Computed values

(100)-oriented copper(II) tantalate surface (P-1), 10.9 Å thick; DFT-HSE06 (remark: not the ground state); E<sub>surf</sub>: 0.8 J m-2
RbLiCd3O4 (Cm); MACE-MPA-0+D3(BJ) (machine-learned potential) (remark: without LO-TO splitting); ω<sub>max</sub>(Γ): 495 cm⁻¹
Re<sub>3</sub>As<sub>7</sub> (Im-3m); DFT-PBEsol; density of electronic states g(E) within roughly 0.4 eV on either side of the Fermi level: 0.474 states/eV per atom
AlCa<sub>3</sub>O (Pm-3m); BLYP+SOC; density of electronic states g(E) within roughly 0.4 eV on either side of the Fermi level: 0.596 states/eV per atom
Al<sub>3</sub>CoRu<sub>2</sub> (Fmmm), Pt<sub>Al</sub> defect (next to 2 Co and 6 Ru), sublattice concentration 1/12; DFT-r2SCAN; lattice constant a: 5.879 angstrom; b lattice parameter: 5.882 angstrom; unit cell dimension c: 17.76 angstrom; average distance from the impurity site to the 8 nearest atoms: 2.595 angstrom; relative change in volume per atom: 1.060 %
ordered Sn<sub>0.25</sub>Si<sub>0.25</sub>Ge<sub>0.5</sub> (P3m1), As<sub>Ge</sub> defect (site 2 of 8), sublattice concentration 1/24; DFT-PBEsol; substitution energy E<sub>sub</sub>: 0.2 eV
Zr<sub>4</sub>N (Pm-3m), neutral V<sub>Zr</sub> defect (12-fold site), 40-atom cell, N-rich growth conditions; DFT-r2SCAN (remark: doubtful); E<sub>f</sub>: 1.3 eV
(110)-oriented Fr<sub>2</sub>TeS<sub>2</sub> surface (Cmc2<sub>1</sub>), 12.8 Å thick; TASK; ionisation energy: 3.4 eV
(11-20)-oriented SnInCu surface (R-3m), 4.5 Å thick; DFT-HSE06; work function Φ: 4.1 eV
AsTe2 (P21), neutral Te vacancy (site 1 of 4), 36-atom cell, As-rich; DFT (LDA) (remark: doubtful: it includes the strain energy of another functional's geometry); E<sub>f</sub>: 1.3 eV
Ga<sub>4</sub>AuPd<sub>3</sub>Sr<sub>2</sub> (P-4m2), neutral V<sub>Sr</sub> defect, 30-atom cell, μ<sub>i</sub> = μ<sub>i</sub>(pure element); DFT-PBEsol; E<sub>f</sub>: 3.3 eV
gamma-Sr<sub>2</sub>GeSe<sub>4</sub>; DFT-HSE06; calculated bandgap energy: 2.8 eV; vs observed: band gap = 2.0 eV (optical)
Zn<sub>5</sub>MgSTe<sub>2</sub>Se<sub>3</sub> (Pm); DFT-PBEsol; volume: 24 Å3/atom
Sc3Au2Cu (P4/mmm), (101) surface, 6.3 Å film; DFT-r2SCAN; density of electronic states g(E) within roughly 0.2 eV on either side of the Fermi level: 0.755 states/eV per atom
Ni<sub>3</sub>CoFe<sub>6</sub> (P4mm), Ag<sub>Fe</sub> defect (site 1 of 6), Ag doping level: 16.7%; DFT-PBEsol (remark: doubtful: it relaxed to a cell whose proportions differ from the given one's by over 8%); density of electronic states g(E) within roughly 0.4 eV on either side of the Fermi level: 1.000 states/eV per atom; spin polarisation near the Fermi level: -35.17 %; cell spin magnetic moment: 16.23 Bohr magnetons; maximum spin magnetic moment on a single atom: 2.689 Bohr magnetons
MnRb<sub>2</sub>F<sub>5</sub> (P4/mmm); DFT-HSE06; calculated largest eigenvalue gap in the neighborhood of the Fermi level: 4.156 eV; calculated electronic gap between occupied and empty levels: 4.156 eV; maximum spin magnetic moment on a single atom: 3.461 Bohr magnetons; vs observed: ordered moment = 3.3 μB (for Mn, neutron powder diffraction)
RbCu2I3 (Pnma), (001) surface, 16.6 Å film; DFT-r2SCAN; calculated direct gap E<sub>g</sub>,dir: 2.564 eV
Co<sub>3</sub>CsO<sub>6</sub> (C2/m), neutral V<sub>Co</sub> defect (site 2 of 2), supercell of 30 atoms; DFT-HSE06; density of electronic states g(E) within roughly 0.4 eV on either side of the Fermi level: 0.038 states/eV per atom; spin polarisation near the Fermi level: -90.21 %; cell spin magnetic moment: 9 Bohr magnetons; maximum spin magnetic moment on a single atom: 1.062 Bohr magnetons
(110)-oriented Al<sub>4</sub>CoIr<sub>5</sub> surface (P4/mmm), 4.2 Å thick; DFT-HSE06; density of electronic states g(E) within roughly 0.2 eV on either side of the Fermi level: 0.374 states/eV per atom; spin polarisation near the Fermi level: -5.62 %; maximum spin magnetic moment on a single atom: 2.399 Bohr magnetons
Zn<sub>5</sub>AuNi<sub>6</sub> (P2/m), neutral V<sub>Zn</sub> defect (next to 8 Ni and 4 Zn), 24-atom cell, μ<sub>i</sub> = μ<sub>i</sub>(pure element); rMS-RPBEl (remark: doubtful: it includes the strain energy of another functional's geometry); E<sub>f</sub>: 2.3 eV
CdCu<sub>2</sub>GeS<sub>2</sub>Te<sub>2</sub> (Fmm2), neutral Ge<sub>Te</sub> defect, supercell of 32 atoms; PBEsol+D3(BJ); calculated electronic gap between occupied and empty levels: 0.000 eV
Ti2Ir3Pt3 (Pmmm), neutral Ti vacancy, 32-atom cell; r2SCAN+SOC; density of electronic states g(E) within roughly 0.4 eV on either side of the Fermi level: 0.535 states/eV per atom
Cd<sub>2</sub>MgSSe<sub>2</sub> (Imm2); PBE0-1/3; calculated largest eigenvalue gap in the neighborhood of the Fermi level: 3.416 eV; calculated electronic gap between occupied and empty levels: 3.416 eV
chromium gallium carbide (R-3m); DFT (LDA); net magnetic moment μ: 0.3 Bohr magnetons per atom